Calculated properties

Q: What does PET-MAD-S 1.6 (machine-learned potential) give for LiInO2 (I41/amd) (-3.6% biaxial strain in the (001) plane, other dimensions held) (remark: without LO-TO splitting)?
A: The highest-frequency Γ mode without LO–TO splitting is 686 1/cm.

Task: estimate the CHGNet 0.3.0+D3(BJ) (machine-learned potential) result for ordered In0.5Ga0.5P (P3m1, No. 156) (shear strain of +3% between the [11-20] and [1-100] directions) (remark: without LO-TO splitting).
Answer: highest-frequency Γ mode without LO–TO splitting 306 1/cm
Experiment gives unstrained In0.5Ga0.5P (alloy, F-43m) a highest zone-centre phonon of 372 cm⁻¹ (infrared transmission).

Q: What does GGA-PBEsol give for ordered Bi2Se0.5S2.5 (P21/m, No. 11) (remark: without LO-TO splitting)?
A: The highest-frequency Γ mode without LO–TO splitting is 280 1/cm.

Q: What does CHGNet 0.3.0 (machine-learned potential) give for ordered Cs0.25K0.75Cl (Pm-3m, No. 221) (ε_biax = -0.8% in the (001) plane) (remark: without LO-TO splitting)?
A: The highest-frequency Γ mode without LO–TO splitting is 158 1/cm.

Q: What does PET-OMAD-S (machine-learned potential) give for Zn2Na2SiSe (P4mm, No. 99) (remark: without LO-TO splitting)?
A: The highest-frequency Γ mode without LO–TO splitting is 292 1/cm.

Task: estimate the GGA-PBEsol result for GaAlN2 (R3m) (+1.5% uniaxial strain along [11-20], other dimensions held) (remark: without LO-TO splitting).
Answer: highest-frequency Γ mode without LO–TO splitting 697 1/cm

Task: estimate the GGA-PBE result for θ-TaN (P-6m2, No. 187) (ε_biax = +2.4% in the (0001) plane) (remark: without LO-TO splitting).
Answer: highest-frequency Γ mode without LO–TO splitting 498 1/cm

Q: What does GGA-PBEsol give for TiZrBa2O6 (Fm-3m, No. 225) (remark: without LO-TO splitting)?
A: The highest-frequency Γ mode without LO–TO splitting is 779 1/cm.

Q: What does DFT-LDA give for α-cristobalite SiO2 (P43212, No. 96) (shear strain of +4.5% between the [001] and [100] directions) (remark: without LO-TO splitting)?
A: The highest-frequency Γ mode without LO–TO splitting is 1191 1/cm.
Measurements on unstrained SiO2 (P41212) find a highest zone-centre phonon of 1196 cm⁻¹ (powder, infrared spectroscopy).

Q: What does r2SCAN+D3(BJ) give for SiBr3 (C2/m, No. 12) (remark: without LO-TO splitting)?
A: The highest-frequency Γ mode without LO–TO splitting is 554 1/cm.

Task: estimate the r²SCAN result for LaTaO4 (P2/c) (+1% uniaxial strain along [001]) (remark: without LO-TO splitting).
Answer: highest-frequency Γ mode without LO–TO splitting 793 1/cm
Experiment gives unstrained LaTaO4 (P21/c) a highest zone-centre phonon of 832 cm⁻¹ (polycrystal, 97.5% dense, infrared reflectivity fit).

Q: What does PET-OMat-S (machine-learned potential) give for YIn2AlN4 (Pmm2) (remark: without LO-TO splitting)?
A: The highest-frequency Γ mode without LO–TO splitting is 612 1/cm.

Q: What does PET-MAD-S 1.6 (machine-learned potential) give for PtCa (P213, No. 198) (remark: without LO-TO splitting)?
A: The highest-frequency Γ mode without LO–TO splitting is 228 1/cm.

Task: estimate the PET-OMat-S (machine-learned potential) result for Hf3Ge3N8 (R3) (remark: without LO-TO splitting).
Answer: highest-frequency Γ mode without LO–TO splitting 810 1/cm

Q: What does GGA-PBEsol give for zinc-blende Sn0.5Ge0.5 (remark: without LO-TO splitting)?
A: The highest-frequency Γ mode without LO–TO splitting is 229 1/cm.

Q: What does SevenNet-l3i5 (machine-learned potential) give for CSi3O8 (C2/m, No. 12) (remark: doubtful: it relaxed to a cell whose proportions differ from the given one's by over 8%; without LO-TO splitting)?
A: The highest-frequency Γ mode without LO–TO splitting is 1194 1/cm.